Simulation summary

B2 W$_{0.5}$Mo$_{0.5}$ by DFT (LDA) → bulk modulus 315 GPa
Li (Im$\bar{3}$m), b.c.c. input cell by DFT-PBEsol → bulk modulus 14 GPa [measured: bulk modulus 11.5 GPa (compressibility)]
ordered In$_{0.25}$Al$_{0.75}$Sb (R3m) by DFT-PBEsol → bulk modulus 51 GPa
HfPdSi (F$\bar{4}$3m) by PET-OMAD-S (machine-learned potential) → bulk modulus 169 GPa
Ga$_{2}$AlBN$_{4}$ (P$\bar{4}$2m), +2.25% isotropic strain within the (001) plane by DFT-PBEsol → bulk modulus 206 GPa
ZnO (F-43m), -1% biaxial strain in the (001) plane by DFT-PBEsol → bulk modulus 150 GPa [measured: unstrained ZnO (zincite, P63mc): bulk modulus 139.4 GPa (polycrystal, 298 K, adiabatic, 99% dense, ultrasonic interferometry)]
Mg$_{2}$Cd (Cmcm) by DFT-PBEsol → bulk modulus 46 GPa
IrRhAl$_{2}$ (P4/mmm), superlattice with a 1 + 1 repeat by PET-OMat-S (machine-learned potential) → bulk modulus 208 GPa
NaCl-type RbBr by DFT (LDA) → bulk modulus 19 GPa [measured: bulk modulus 13 GPa (polycrystal, 298 K)]
NiAs-type TiAs by DFT-PBEsol → bulk modulus 127 GPa
NbTiN$_{2}$ (P4/nmm) by DFT-PBEsol → bulk modulus 317 GPa
AlBNP (P3m1), -0.5% uniaxial strain along [1-100] by DFT-PBEsol → bulk modulus 174 GPa
NbCu (P6$_{3}$/mmc) by DFT-PBEsol → bulk modulus 167 GPa
LiBaAs (P6$_{3}$/mmc) by DFT-PBEsol → bulk modulus 39 GPa
Zn3STe2 (I-4m2) by Stillinger-Weber (force field) → bulk modulus 76 GPa
Ta$_{2}$VN$_{3}$ (P$\bar{6}$m2) by PET-MAD-S 1.6 (machine-learned potential) → bulk modulus 298 GPa
LaRuGa (P4/nmm) by PET-MAD-S 1.6 (machine-learned potential) → bulk modulus 45 GPa
ordered Cd$_{0.5}$Hg$_{0.5}$Se (P3m1) by DFT-PBEsol → bulk modulus 52 GPa
Zr$_{2}$RuN (P6$_{3}$/mmc) by DFT-PBEsol → bulk modulus 205 GPa
perovskite Ti$_{3}$AlC by DFT-PBEsol → bulk modulus 163 GPa [measured: bulk modulus 140.4 GPa (powder)]
ZrPtGe (F-43m) by DFT-PBEsol → bulk modulus 159 GPa
NaSbF$_{6}$ (Fm$\bar{3}$m), external pressure of 5 GPa by DFT-PBEsol → bulk modulus 56 GPa
hexagonal Li$_{3}$P (P6$_{3}$/mmc), +1% isotropic strain within the (11$\bar{2}$0) plane by DFT-PBEsol → bulk modulus 38 GPa [measured: Li3P (hexagonal Na3As-type, P63/mmc): bulk modulus 30 GPa (powder, 300 K, XRD pressure-volume data)]
SnGeSi4 (I-4m2) by GFN1-xTB (tight binding) → bulk modulus 79 GPa
BaSr$_{2}$Al$_{3}$Si$_{3}$H$_{3}$ (R3) by DFT-PBEsol → bulk modulus 54 GPa
InGaAlP3 (Imm2) by DFT-PBEsol → bulk modulus 79 GPa
In2GaN3 (P-3m1) by DFT-PBEsol → bulk modulus 193 GPa
half-Heusler ScNiSb by DFT-PBEsol → bulk modulus 115 GPa
YPbS$_{2}$ (P4/mmm) by DFT-PBEsol → bulk modulus 75 GPa
Ta$_{2}$NbCN$_{2}$ (P3m1) by DFT-PBEsol → bulk modulus 333 GPa
InBN2 (P-4m2) by DFT-PBEsol → bulk modulus 219 GPa
Heusler ScAu$_{2}$Al by DFT-PBEsol → bulk modulus 132 GPa